Calculated properties

- InSH (space group P-6m2): HISS V/N 14.1 Å3/atom
- ordered PbSi0.5Ge1.5 (space group Cm): DFT (PBEsol) V/N 27.6 Å3/atom
- AgCuCs2Po2 (space group P-4m2): r2SCAN+D3(BJ)-ATM V/N 35.8 Å3/atom
- Hf4SiC2S (space group P-6m2): rSCAN V/N 15.2 Å3/atom
- GaCa2IO6 (space group R3): SevenNet-0 (machine-learned potential) V/N 15.3 Å3/atom
- Sb (space group P4/mmm): DFT (r2SCAN) V/N 29.4 Å3/atom [expt.: Sb (R-3m): volume = 30.21 Å³/atom (299 K, diffraction)]
- HgGeS (space group P3m1), +2.4% (0001) biaxial strain: rVV10 V/N 26.7 Å3/atom
- Sc2GeTe (space group P6_3/mmc): vdW-DF3-opt2 V/N 22.8 Å3/atom
- InB4P5 (space group R3m): TM V/N 13.6 Å3/atom
- ordered Ga0.4Al0.6N (space group R3m): DFT (PBEsol) V/N 10.8 Å3/atom
- ZnAg2SiS2TeSe (space group Cm): hybrid DFT (HSE06) V/N 24.0 Å3/atom
- Al4GaInP6 (space group P3m1), -3% (0001) biaxial strain: DFT (r2SCAN) V/N 20.4 Å3/atom
- NiMn2Pt6Fe3 (space group C2/m): MACE-MPA-0 (machine-learned potential) (remark: not the ground state) V/N 14.2 Å3/atom
- LaPdGa2Si (space group Imm2): hybrid DFT (HSE06) V/N 19.0 Å3/atom
- AlTe (space group P6_3/mmc): DFT-LDA V/N 23.9 Å3/atom
- Mn2CrSi (space group Fm-3m): DFT (r2SCAN) V/N 10.7 Å3/atom
- Al2NP (space group R3m), -1.2% (0001) biaxial strain: rev-vdW-DF2 V/N 15.0 Å3/atom
- hcp Ag (space group P6_3/mmc), +2% (11-20) biaxial strain: DFT-LDA V/N 16.5 Å3/atom [expt.: unstrained Ag (P63/mmc): volume = 17.81 Å³/atom (diffraction)]
- 9R perovskite BaSiO3: rigid-ion Morse (force field) V/N 12.3 Å3/atom
- Mg6S5Se (space group C2/m): PET-MAD-S 1.6 (machine-learned potential) V/N 18.1 Å3/atom
- ordered Cs1.5Li0.5Mo0.5W0.5O4 (space group P3m1): DFT (PBEsol) V/N 20.2 Å3/atom
- K2Ag2ZrS4 (space group C222): DFT (r2SCAN) V/N 26.6 Å3/atom
- tetragonal scheelite VBiO4: optB88-vdW V/N 13.3 Å3/atom [expt.: VBiO4 (Pbcn): volume = 13.46 Å³/atom (diffraction)]
- SrCuAgSnSSe3 (space group P1): MACE-MPA-0 (machine-learned potential) V/N 25.5 Å3/atom
- In3Pd2 (space group P-3m1): DFT (r2SCAN) V/N 20.0 Å3/atom
- Al2O3 (space group Pnma): rigid-ion Morse (force field) (remark: doubtful: it relaxed to a cell whose proportions differ from the given one's by over 8%) V/N 9.2 Å3/atom [expt.: Al2O3 (R-3c): volume = 8.50 Å³/atom (diffraction)]
- rutile GeO2, +2% [001] uniaxial strain: rigid-ion Morse (force field) V/N 9.5 Å3/atom [expt.: unstrained GeO2 (P42/mnm): volume = 9.26 Å³/atom (diffraction)]
- ordered MgZr0.5Ti0.5O3 (space group C2/m): DFT (r2SCAN) V/N 11.0 Å3/atom
- GeNb2SiSb2 (space group P-4m2): DFT (PBEsol) V/N 18.3 Å3/atom
- AlN, -2.4% (11-20) biaxial strain: vdW-DF2 V/N 10.7 Å3/atom [expt.: unstrained AlN (P63mc): volume = 10.43 Å³/atom (diffraction)]
- Ag3Zr6TiHf2 (space group Cmmm): mBEEF V/N 20.6 Å3/atom
- alpha-V2O5 (space group Pmmn), -1.5% biaxial strain in the (100) plane: r2SCAN+D3(BJ) V/N 12.2 Å3/atom [expt.: unstrained V2O5 (Pmmn): volume = 12.80 Å³/atom (292 K, diffraction)]